platinum digermanide (Pnnm, orthorhombic); HSE06; V/N 17.6 Å3/atom [lab value: volume = 17.39 Å³/atom (diffraction)]
Hf₂Zr₂CN₃ (P4mm, tetragonal); vdW-DF3-opt2; V/N 12.0 Å3/atom
yttrium manganese ruthenium silicide Y₂MnRu₃Si₄ (C222, orthorhombic); r²SCAN+rVV10; V/N 16.4 Å3/atom
HfZrGe2O8 (I-4m2), -3% biaxial strain in the (100) plane; PBEsol; V/N 11.2 Å3/atom
lanthanum manganese antimonide LaMn₂Sb₂ (P3̄m1, trigonal); PBEsol (remark: doubtful); V/N 24.7 Å3/atom
magnesium indium oxide Mg₃In₂O₆ (R3m, rhombohedral); PBEsol+D3(BJ); V/N 12.5 Å3/atom
SrMgPd2 (R-3m); PBEsol; V/N 22.6 Å3/atom
Tl₂HSeBr (P2₁/m, monoclinic), -1.2% isotropic strain within the (001) plane; r²SCAN; V/N 28.0 Å3/atom
TiPd3Si8 (Pm-3m); r²SCAN; V/N 16.4 Å3/atom
zirconium vanadium boride Zr₂VB₄ (Immm, orthorhombic), -1.2% isotropic strain within the (001) plane; PBEsol; V/N 10.6 Å3/atom
B2 VRu, -3% isotropic strain within the (111) plane; SCAN+rVV10; V/N 12.7 Å3/atom [lab value: unstrained VRu (Pm-3m): volume = 13.50 Å³/atom (diffraction)]
In₄Se₃S₂ (C2/m, monoclinic); MACE-MPA-0 (machine-learned potential); V/N 26.3 Å3/atom
sodium hafnium sulfide NaHfS₂ (R3̄m, rhombohedral); OFR2; V/N 18.8 Å3/atom
CdHf3N4 (Pm-3m); LDA; V/N 11.5 Å3/atom
half-Heusler TiIrAs; LDA; V/N 16.5 Å3/atom
Bi₂Te₂SeS (P1̄, triclinic); r²SCAN; V/N 32.1 Å3/atom